Calculated properties

Formula	Symmetry	System	Method	Remark	V/N [Å3/atom]	experimental value
ordered Ge₀.₇₅Si₀.₂₅	P6̄m2, no. 187	-	GGA-PBEsol	-	22.2	-
scandium aluminate (ScAlO₃)	R3c, no. 161	uniaxial strain ε = -1.2% along [0001]	SevenNet-l3i5+D3(BJ) (machine-learned potential)	-	9.8	unstrained ScAlO3 (Pnma): volume = 9.30 Å³/atom (283 K, diffraction)
LuLaTe6	Amm2	+2.4% uniaxial strain along [100]	PBE+D3(BJ)	-	29.9	-
InGaAl₂P₄	R3m, no. 160	-	PET-OMAD-S (machine-learned potential)	-	21.5	-
Sr₂TiSnO₆	P4/mmm, no. 123	-	rigid-ion Morse (force field)	-	12.8	-
LiGdO₂	I4₁/amd, no. 141	-	SevenNet-0+D3(BJ) (machine-learned potential)	doubtful: it relaxed to a cell whose proportions differ from the given one's by over 8%	12.9	-
In2AsN	P-4m2	-	r2SCAN+rVV10	-	21.2	-
Ga4SnSiO10	Amm2	-	GGA-PBEsol	-	11.0	-
CoCu₃Al₃	R3m, no. 160	+1.2% isotropic strain within the (0001) plane	MACE-MPA-0 (machine-learned potential)	-	13.2	-
ZnFeO₂	P4/mmm, no. 123	-	DFT-LDA	-	9.4	-
CuNi₆Al	P4/mmm, no. 123	-	SevenNet-0 (machine-learned potential)	-	11.1	-
MgCo6P4	P-6m2	+1% uniaxial strain along [0001]	r²SCAN	-	11.1	unstrained MgCo6P4 (P-6m2): volume = 11.62 Å³/atom (diffraction)
ordered GaAs₀.₅P₀.₅	P2₁/m, no. 11	-	GGA-PBE	-	22.5	-
Co₄NiSi₁₀	C2/m, no. 12	uniaxial strain ε = -1.6% along [001]	GGA-PBE	-	12.8	-
Ir2CoNi5Si8	Pm	-1% uniaxial strain along [010]	GGA-PBE	-	12.8	-
Zn₆Te₅Se	P31m, no. 157	-	GGA-PBEsol	-	27.0	-
Mo₅Ge₃	I4/mcm, no. 140	-	PET-MAD-S 1.6 (machine-learned potential)	-	15.0	-
corundum-type gallium oxide	-	uniaxial strain ε = -1.2% along [0001]	MACE-MPA-0 (machine-learned potential)	-	9.9	unstrained Ga2O3 (C2/m): volume = 10.44 Å³/atom (273 K, diffraction)
ordered Cd₀.₅Zn₀.₅Se	P3m1, no. 156	-	PBE+D3	-	25.4	-
orthorhombic barium orthosilicate	-	under 2 GPa	GGA-PBEsol	-	15.4	Ba2SiO4 (Pnma) at ambient pressure: volume = 15.84 Å³/atom (diffraction)
NaCl-type calcium telluride	-	-	GGA-PBE	-	32.6	volume = 31.93 Å³/atom (diffraction)
NaO₄I	I4₁/a, no. 88	uniaxial strain ε = +2.4% along [110]	r²SCAN	-	14.1	unstrained NaO4I (I41/a): volume = 14.18 Å³/atom (diffraction)
ordered Sn₀.₅Si₀.₅O₂	Cmmm, no. 65	-	r2SCAN+D3(BJ)	-	9.8	-
Co₃Pd	P3̄m1, no. 164	uniaxial strain ε = -3% along [0001]	PET-OMat-S (machine-learned potential)	-	12.0	-
ZnAl2P2I2	Fmm2	C2 order with 100% unlike pairs	GGA-PBE	-	30.5	-
B2 NiMn	Pm-3m	-	MEAM (force field)	-	11.7	volume = 13.23 Å³/atom (diffraction)
Mn3Pt9B5	Amm2	-	GGA-PBE	-	12.9	-
wurtzite Si₀.₅Ge₀.₅	-	-	GFN1-xTB (tight binding)	-	23.2	-
RuGe₂	Cmce, no. 64	-1% isotropic strain within the (001) plane	BLYP	-	17.6	-
Sr2GaTaO6	Fm-3m	+1% biaxial strain in the (110) plane	GGA-PBE	-	12.9	unstrained Sr2GaTaO6 (I4/m): volume = 12.27 Å³/atom (298 K, diffraction)
rock-salt ZrN	Fm-3m	-	RPBE	-	12.4	volume = 11.99 Å³/atom (diffraction)
ScHf4N5	I4/m	-	GGA-PBE	-	11.6	-